compound & symmetry & system & functional & remark & result & experiment \\
\hline
W$_{3}$Ta & Immm & -1% (001) biaxial strain & EAM (force field) & without LO-TO splitting & highest Γ-point phonon frequency 219 cm^-1 & - \\
BeAu2SiS4 & I-4 & - & r2SCAN & - & average electron effective mass 0.22 mₑ & - \\
1T-TaSe2 & P-3m1 & -1% uniaxial strain along [1-100] & r²SCAN+D3(BJ) & - & DOS within ~0.2 eV of E$_{F}$ 0.499 states/eV per atom; average v$_{F}$ 5.396 10⁵ m/s; ΔE vs. the undeformed cell 0.933 meV atom⁻¹; uniaxial normal stress (compression negative) -1.418 GPa & - \\
Ti$_{5}$Ta$_{3}$ & P4/mmm & - & r2SCAN & - & DOS within ~0.2 eV of E$_{F}$ 1.888 states/eV per atom & - \\
BS & Fmm2 & - & HSE06+D3 & - & lowest optical phonon frequency at Γ (imaginary shown as negative) 201.2 cm^-1 & - \\
Cs$_{2}$SiCl$_{6}$ & Fm-3m & - & PBEsol & - & average electron effective mass 0.64 mₑ & - \\
Ni$_{3}$RuSi$_{2}$ & P4mm & - & MACE-MPA-0 (machine-learned potential) & - & Voigt–Reuss–Hill shear modulus 53.41 GPa; Young's modulus (Voigt–Reuss–Hill average) 146.8 GPa; C$_{11}$ 223.9 GPa; C$_{12}$ 208.6 GPa; C$_{13}$ 144.0 GPa; C$_{33}$ 316.6 GPa & - \\
ordered In$_{0.5}$Ga$_{0.25}$Al$_{0.25}$P$_{0.75}$Sb$_{0.25}$ & Cm & +1% (001) biaxial strain & PBEsol & - & ΔE vs. the undeformed cell 1.428 meV atom⁻¹; mean in-plane normal stress in the tension-positive convention 0.916 GPa & - \\
Bi2Ir & Fm-3m & - & HSE06 & doubtful: it includes the strain energy of another functional's geometry & formation energy per atom 0.0 eV/atom & - \\
Si$_{3}$GeSn$_{2}$ & I-4m2 & +1% (001) biaxial strain & r2SCAN & without LO-TO splitting & highest Γ-point phonon frequency 368 cm^-1 & - \\
AlNb & Fd-3m & - & r2SCAN & - & volume 17 Å3/atom & - \\
ordered TiPtGe$_{0.5}$Si$_{0.5}$ & P-4m2 & -2.4% (001) biaxial strain & PBEsol & - & ΔE vs. the undeformed cell 13.01 meV atom⁻¹; mean in-plane normal stress in the tension-positive convention -4.973 GPa & - \\
Hf$_{2}$CN$_{4}$ & P-3m1 & - & PET-OMAD-S (machine-learned potential) & without LO-TO splitting & highest Γ-point phonon frequency 2083 cm^-1 & - \\
Hg5S4Se & I4/mmm & - & r2SCAN & - & volume 22 Å3/atom & - \\
ZnScPO & P4/nmm & - & PET-OMAD-S (machine-learned potential) & - & C$_{44}$ 6.23 GPa; ν$_{H}$ 0.359 & - \\
spinel Zr$_{3}$N$_{4}$ & - & - & PBE0 & - & ω$_{max}$(Γ) of the simulation cell 801.2 cm^-1 & - \\
MgCa$_{2}$S$_{3}$ & P-3m1 & - & SCAN & - & volume 21 Å3/atom & - \\
ICl$_{3}$ & P-1 & - & HSE06+D3 & without LO-TO splitting & highest Γ-point phonon frequency 356 cm^-1 & - \\
BeCd3STe3 & P3m1 & - & TASK & - & average electron effective mass 0.20 mₑ & - \\
Ag$_{5}$Sr & P6/mmm & - & HSE06 & - & lowest optical phonon frequency at Γ (imaginary shown as negative) 49.07 cm^-1 & - \\
pyrochlore Sc2Si2O7 & Fd-3m & - & r2SCAN & - & unit-cell edge length a 9.286 Å; density 4.281 g/cc; average nearest-neighbor distance 1.842 Å; d$_{min}$(O–first shell) 1.779 Å; largest O–ligand distance in the first coordination shell 2.011 Å & a = 9.287 Å (powder, X-ray diffraction), density 4.28 g/cm³ (pyrochlore) \\
Sn$_{2}$AgNi$_{5}$ & Amm2 & - & PBEsol & - & room-temperature resistivity 12 micro-ohm cm & - \\
SrH2PbO2BrCl & Cm & +2% uniaxial strain along [100] & r2SCAN & - & largest Sr–ligand distance in the first coordination shell 2.559 Å; mean ε$_{trans}$ -0.485 % & - \\
rock-salt SrO & Fm-3m & uniaxially strained by -2.4% along [111] & PBEsol & - & calculated band gap E$_{g}$ 3.1 eV & unstrained SrO (Fm-3m): band gap 5.7 eV \\
MoSi & P2$_{1}$3 & with the lattice vectors of VSi & HSE06 & - & calculated band gap E$_{g}$ 0.0 eV & - \\
CdLa$_{2}$Ba & P4mm & - & r²SCAN+SOC & doubtful & average v$_{F}$ 2.361 10⁵ m/s & - \\
LaIr2B2N & I4/mmm & +0.8% uniaxial strain along [001] & PBEsol & without LO-TO splitting & highest Γ-point phonon frequency 1092 cm^-1 & - \\
GaMo$_{2}$C & C2/m & - & PET-OMat-S (machine-learned potential) & - & lowest optical phonon frequency at Γ (imaginary shown as negative) 91.91 cm^-1 & - \\
Be$_{4}$Se$_{3}$O & P-43m & uniaxially strained by +2% along [110] & LDA & - & lowest optical phonon frequency at Γ (imaginary shown as negative) 145.1 cm^-1; orientationally averaged electronic relative permittivity ε$_{r}$,∞ 6.151; n$_{∞}$ (orientational average) 2.480 & - \\
LiSi2P3 & Imm2 & +1.5% shear strain between [001] and [100] & TPSS & - & calculated smallest valence-to-conduction band gap at the same k-point 0.258 eV & - \\
Sr3InO & Pm-3m & - & PBEsol & - & formation energy per atom -1.3 eV/atom & - \\
SrBa$_{2}$Sb$_{2}$AsP$_{3}$ & Cm & - & r2SCAN & - & volume 29 Å3/atom & - \\